First-principles data

HSE06 gives the magnesium zirconium fluoride MgZrF$_{6}$ (space group P4/mmm) a cell length a of 4.069 Å, a c of 8.129 Å, a calculated density of 2.832 g/cm3, an avg. NN distance r$_{NN}$ of 1.988 Å and a smallest first-neighbour distance of magnesium of 2.034 Å.

r2SCAN predicts that FeSbO4 (space group I41md) (no spin) has a cell length a of 6.388 Å, a c of 6.037 Å, a calculated density of 6.513 g/cm3 and an avg. NN distance r$_{NN}$ of 1.939 Å. As measured, FeSbO4 (rutile, P42/mnm) has a density of 6 g/cm³ (powder).

r2SCAN predicts that the silver thallium vanadium fluoride AgTlVF$_{6}$ (space group F-43m) has a cell length a of 8.510 Å, a calculated density of 5.143 g/cm3, an avg. NN distance r$_{NN}$ of 2.046 Å, a smallest first-neighbour distance of vanadium of 1.856 Å and a distance from V to its farthest first-shell neighbor of 1.856 Å.

r2SCAN predicts that intermetallic Nb$_{8}$Au (space group I4/mmm) ((001) in-plane biaxial strain of +2%) has a cell length a of 9.934 Å, a c of 3.331 Å, a calculated density of 9.498 g/cm3, an avg. NN distance r$_{NN}$ of 2.847 Å, a smallest first-neighbour distance of niobium of 2.812 Å and a distance from Nb to its farthest first-shell neighbor of 3.365 Å.

r2SCAN gives marcasite FeS2 (space group Pnnm) (+1.2% uniaxial strain along [010]) a cell length a of 4.424 Å, a length of lattice vector b of 5.466 Å, a c of 3.376 Å, a calculated density of 4.880 g/cm3, an avg. NN distance r$_{NN}$ of 2.223 Å and a smallest first-neighbour distance of iron of 2.249 Å. In experiments on FeS2 (Pnnm), a = 4.445, b = 5.425, c = 3.386 Å (diffraction, on the paper's own axes). In experiments on unstrained FeS2 (marcasite, Pnnm), the density is 4.9 g/cm³ (mineral specific gravity).

HSE06 gives YAgSSe (space group P21) a cell length a of 4.180 Å, a length of lattice vector b of 6.660 Å, a c of 6.663 Å, a calculated density of 5.512 g/cm3, an avg. NN distance r$_{NN}$ of 2.666 Å and an angle β between the conventional lattice vectors a and c of 91.12 °.

rVV10 predicts that C$_{6}$H$_{15}$Cl$_{3}$CuN$_{2}$O (space group Pna2$_{1}$) (at a pressure of 1.5 GPa) has a cell length a of 15.71 Å, a length of lattice vector b of 7.299 Å, a c of 8.817 Å, a calculated density of 1.978 g/cm3, an avg. NN distance r$_{NN}$ of 1.239 Å and a smallest first-neighbour distance of oxygen of 0.996 Å. Measurements on C6H15Cl3CuN2O (Pna21) find a = 15.847, b = 7.682, c = 8.976 Å (93 K, diffraction, on the paper's own axes).

r2SCAN gives Ti3VC3 (space group Cmcm) a cell length a of 8.277 Å, a length of lattice vector b of 8.652 Å, a c of 4.354 Å, a calculated density of 4.912 g/cm3 and an avg. NN distance r$_{NN}$ of 2.022 Å.